1. Mn2Fe5Pt (space group P4mm): LDA density of states within about 0.2 eV of the Fermi energy 1.313 states/eV per atom, degree of spin polarisation around EF 19.33 %, maximum local spin moment 2.462 μ_B
2. BN (space group Fmm2), +4.5% shear strain between [100] and [010]: GFN1-xTB (tight binding) (remark: doubtful) hole effective mass (harmonic mean over directions) 1.362 m₀
3. C3H5N3O4 (space group Cc), pressurized to 6 GPa: r2SCAN+D3(BJ) lattice parameter along the a axis 3.153 angstrom, unit-cell parameter b 16.56 angstrom, length of lattice vector c 8.744 angstrom, density 2.140 g/cm³, mean NN distance 1.121 angstrom, shortest center-to-vertex distance in the H coordination polyhedron 1.018 angstrom; vs measured: C3H5N3O4 (Cc): a = 3.622, b = 17.385, c = 9.026 Å (single crystal, 173 K, single-crystal X-ray diffraction, on the paper's own axes)
4. rutile SnO2 (space group P42/mnm): DD-PBE0 calculated lowest direct bandgap 3.177 eV; vs measured: band gap 3.6 eV (n-type)